DFT results

Task: estimate the r2SCAN meta-GGA result for trigonal Pb$_{5}$Si$_{10}$C (P3m1).
Answer: volume 24.6 Å³/atom

Q: What does DFT (PBEsol) give for monoclinic ScTaCoSi$_{2}$ (C2/m)?
A: The volume is 14.5 Å³/atom.

Q: What does HSE06 hybrid DFT give for TiSi (P4/mmm)?
A: The volume is 14.3 Å³/atom.

Q: What does GFN1-xTB (tight binding) give for monoclinic SnGe$_{5}$ (P2$_{1}$/m)?
A: The volume is 25.5 Å³/atom.

Q: What does HSE06 hybrid DFT give for KTaO3 (Pm-3m) (+1% biaxial strain in the (110) plane)?
A: The volume is 12.9 Å³/atom.
Experiment gives unstrained KTaO3 (Pm-3m) a volume of 12.69 Å³/atom (298 K, diffraction).

Task: estimate the r2SCAN+rVV10 result for TiMo3Se2Te6 (P3m1).
Answer: volume 24.9 Å³/atom

Task: estimate the SevenNet-0+D3(BJ) (machine-learned potential) result for C4H11NO2Se (Pmn21).
Answer: volume 9.0 Å³/atom

Q: What does rev-vdW-DF2 give for Sb2Ga2SSe5 (Cm)?
A: The volume is 24.6 Å³/atom.

Q: What does MACE-MPA-0 (machine-learned potential) give for tetragonal NbMo$_{8}$ (I4/mmm) (under biaxial strain of -1% in the (001) plane)?
A: The volume is 15.8 Å³/atom.

Task: estimate the HSE06 hybrid DFT result for CoPdHf3Si4 (Cm).
Answer: volume 15.5 Å³/atom

Q: What does HSE06 hybrid DFT give for orthorhombic Si$_{2}$CP$_{4}$ (Aea2)?
A: The volume is 20.8 Å³/atom.

Task: estimate the r2SCAN+D3(BJ) result for rhombohedral CaPdCl$_{6}$ (R$\bar{3}$m).
Answer: volume 28.0 Å³/atom

Q: What does PET-OMat-S (machine-learned potential) give for scheelite-type YVO$_{4}$ (under biaxial strain of -1.2% in the (100) plane)?
A: The volume is 12.0 Å³/atom.
As measured, unstrained YVO4 (I41/amd) has a volume of 13.28 Å³/atom (diffraction).

Q: What does r2SCAN meta-GGA give for tetragonal ordered In$_{0.75}$Ga$_{0.25}$Sb (P4/mmm)?
A: The volume is 27.2 Å³/atom.

Q: What does DFT (PBEsol) give for monoclinic BaBiO3 (C2/m) (at 3 GPa)?
A: The volume is 16.0 Å³/atom.
Experiment gives BaBiO3 (C2/m) at ambient pressure a volume of 16.51 Å³/atom (diffraction).

Task: estimate the r2SCAN meta-GGA result for tetragonal LaNiNb$_{2}$O$_{7}$F (P4/mmm).
Answer: volume 14.4 Å³/atom